Calculated properties

When C2N2Se3 [Pnma] is calculated with r2SCAN+D3(BJ), the crystal density is 3.252 g/cm^3, the average nearest-neighbor distance ⟨d_NN⟩ is 1.524 Å, the cell parameter a is 9.973 Å, the b is 13.39 Å, the lattice parameter c is 4.418 Å and the mean distance between the Se site and its first-shell neighbors is 2.093 Å. In experiments on C2N2Se3 (Pnma), a = 10.054, b = 13.332, c = 4.454 Å (125 K, diffraction, on the paper's own axes).
When CaLa3Te4 [Cmmm, No. 65] is calculated with DFT (r2SCAN), the crystal density is 5.947 g/cm^3, the average nearest-neighbor distance ⟨d_NN⟩ is 3.207 Å, the cell parameter a is 9.173 Å, the b is 12.93 Å, the lattice parameter c is 4.555 Å and the average distance from the Ca site to its 6 nearest neighbors is 3.184 Å.
We ran DFT (r2SCAN) on Ag5Pt [C2/m, No. 12] and found that its crystal density is 12.06 g/cm^3, its b is 2.870 Å and its lattice angle β of the conventional cell is 115.3 degrees.
When EuMg5 [Cmmm, No. 65] is calculated with DFT (PBEsol) (remark: not the ground state), the crystal density is 3.033 g/cm^3, the average nearest-neighbor distance ⟨d_NN⟩ is 3.120 Å, the cell parameter a is 5.192 Å, the b is 11.19 Å, the lattice parameter c is 5.155 Å and the shortest distance between magnesium and a neighbouring atom is 3.056 Å. Experimentally, EuMg5 (P63/mmc) has a density of 2.7 g/cm³ (X-ray density, X-ray diffraction).
When Zn5S3Se2 [Cm] is calculated with DFT (r2SCAN), the crystal density is 4.646 g/cm^3, the average nearest-neighbor distance ⟨d_NN⟩ is 2.356 Å, the cell parameter a is 12.89 Å, the b is 3.889 Å, the lattice parameter c is 9.524 Å and the lattice angle β of the conventional cell is 119.5 degrees.
We ran DFT (r2SCAN) on La3N2Sn [I4/mmm, No. 139] and found that its crystal density is 6.333 g/cm^3, its average nearest-neighbor distance ⟨d_NN⟩ is 2.628 Å, its cell parameter a is 4.891 Å, its lattice parameter c is 12.35 Å and its average distance from the N site to its 5 nearest neighbors is 2.512 Å.
We ran DFT (PBEsol) on Fe3Ir5CoNi [Pm] and found that its crystal density is 16.71 g/cm^3, its average nearest-neighbor distance ⟨d_NN⟩ is 2.558 Å, its cell parameter a is 5.897 Å, its b is 3.554 Å, its lattice parameter c is 5.908 Å and its lattice angle β of the conventional cell is 90.11 degrees.
We ran DFT (r2SCAN) on Ag5Mg4Ta [P4/mmm, No. 123] and found that its crystal density is 7.682 g/cm^3, its average nearest-neighbor distance ⟨d_NN⟩ is 2.854 Å, its cell parameter a is 3.089 Å, its lattice parameter c is 18.52 Å and its average distance from the Ta site to its 12 nearest neighbors is 2.970 Å.
When As2SeSn2 [R-3m, No. 166] is calculated with r2SCAN+D3(BJ), the crystal density is 6.630 g/cm^3, the average nearest-neighbor distance ⟨d_NN⟩ is 2.781 Å, the cell parameter a is 4.006 Å, the lattice parameter c is 25.21 Å and the average distance from the Sn site to its 3 nearest neighbors is 2.765 Å.
When Co2CrSn [Fm-3m, No. 225] is calculated with DFT (PBEsol), the crystal density is 9.318 g/cm^3, the average nearest-neighbor distance ⟨d_NN⟩ is 2.556 Å, the cell parameter a is 5.903 Å and the average distance from the Co site to its 8 nearest neighbors is 2.556 Å.
When CoGeMn [I4mm, No. 107] is calculated with DFT (PBEsol), the crystal density is 8.872 g/cm^3, the average nearest-neighbor distance ⟨d_NN⟩ is 2.439 Å, the cell parameter a is 2.816 Å, the lattice parameter c is 8.806 Å and the average distance from the Ge site to its 14 nearest neighbors is 2.632 Å.
When D022 AlNi3 is calculated with DFT (r2SCAN), the crystal density is 7.665 g/cm^3, the average nearest-neighbor distance ⟨d_NN⟩ is 2.467 Å, the cell parameter a is 3.626 Å, the lattice parameter c is 6.692 Å and the shortest distance between nickel and a neighbouring atom is 2.467 Å. In experiments on AlNi3 (Pm-3m), the density is 7.3 g/cm³.
We ran r2SCAN+D3(BJ) on WMo2S4Se2 [P3m1] and found that its crystal density is 6.336 g/cm^3, its average nearest-neighbor distance ⟨d_NN⟩ is 2.445 Å, its cell parameter a is 3.212 Å, its lattice parameter c is 19.42 Å and its average distance from the Mo site to its 6 nearest neighbors is 2.411 Å.
We ran DFT (PBEsol) on BaNaSeF [P4/nmm] and found that its crystal density is 4.550 g/cm^3, its average nearest-neighbor distance ⟨d_NN⟩ is 2.749 Å, its cell parameter a is 4.389 Å, its lattice parameter c is 9.787 Å and its average distance from the Na site to its 8 nearest neighbors is 2.988 Å.
When Au2CuInPd [P3m1, No. 156] is calculated with DFT (PBEsol), the crystal density is 12.75 g/cm^3, the average nearest-neighbor distance ⟨d_NN⟩ is 2.650 Å, the cell parameter a is 4.270 Å, the lattice parameter c is 5.597 Å and the average distance from the Cu site to its 6 nearest neighbors is 2.581 Å.
When SrCuNi2F8 [Cmmm] is calculated with DFT (r2SCAN), the crystal density is 4.439 g/cm^3, the average nearest-neighbor distance ⟨d_NN⟩ is 2.022 Å, the cell parameter a is 6.730 Å, the b is 7.176 Å, the lattice parameter c is 6.515 Å and the average distance from the Ni site to its 6 nearest neighbors is 2.038 Å.
When wurtzite CdSe is calculated with r2SCAN+D3(BJ), the crystal density is 5.581 g/cm^3, the average nearest-neighbor distance ⟨d_NN⟩ is 2.643 Å, the cell parameter a is 4.319 Å, the lattice parameter c is 7.050 Å and the shortest distance between cadmium and a neighbouring atom is 2.643 Å. Experiment gives it a density of 5.6738 g/cm³ (wurtzite, 298 K, X-ray density) and a = 4.3, c = 7.002 Å (wurtzite).
We ran DFT (r2SCAN) on CrMoV4 [Cmmm, No. 65] and found that its crystal density is 7.329 g/cm^3, its average nearest-neighbor distance ⟨d_NN⟩ is 2.533 Å, its cell parameter a is 4.329 Å, its b is 12.33 Å, its lattice parameter c is 2.986 Å and its average distance from the Cr site to its 14 nearest neighbors is 2.754 Å.
When AuCuMn [I4mm, No. 107] is calculated with DFT (PBEsol), the crystal density is 12.40 g/cm^3, the average nearest-neighbor distance ⟨d_NN⟩ is 2.626 Å, the cell parameter a is 3.204 Å, the lattice parameter c is 8.233 Å and the average distance from the Cu site to its 10 nearest neighbors is 2.663 Å.
When Co13Sn3 [Pm-3m, No. 221] is calculated with DFT (PBEsol), the crystal density is 9.658 g/cm^3, the average nearest-neighbor distance ⟨d_NN⟩ is 2.440 Å, the cell parameter a is 5.779 Å and the mean distance between the Co site and its first-shell neighbors is 2.629 Å.
When Sc2PtAl4Ge2 [I4/mmm] is calculated with DFT (r2SCAN), the crystal density is 5.554 g/cm^3, the average nearest-neighbor distance ⟨d_NN⟩ is 2.592 Å, the cell parameter a is 4.124 Å, the lattice parameter c is 18.92 Å and the average distance from the Pt site to its 8 nearest neighbors is 2.495 Å.
When BGa2InP4 [P-4m2, No. 115] is calculated with DFT (r2SCAN), the crystal density is 4.224 g/cm^3, the average nearest-neighbor distance ⟨d_NN⟩ is 2.274 Å, the cell parameter a is 3.728 Å, the lattice parameter c is 11.00 Å and the average distance from the P site to its 4 nearest neighbors is 2.323 Å.
When Hf3O8Si [I-42m, No. 121] is calculated with hybrid DFT (HSE06), the crystal density is 9.075 g/cm^3, the average nearest-neighbor distance ⟨d_NN⟩ is 1.879 Å, the cell parameter a is 4.935 Å, the lattice parameter c is 10.39 Å and the mean distance between the Hf site and its first-shell neighbors is 2.106 Å.
We ran DFT (PBEsol) on Co2LiSi [Fm-3m, No. 225] and found that its crystal density is 6.436 g/cm^3, its average nearest-neighbor distance ⟨d_NN⟩ is 2.340 Å, its cell parameter a is 5.404 Å and its average distance from the Li site to its 8 nearest neighbors is 2.340 Å.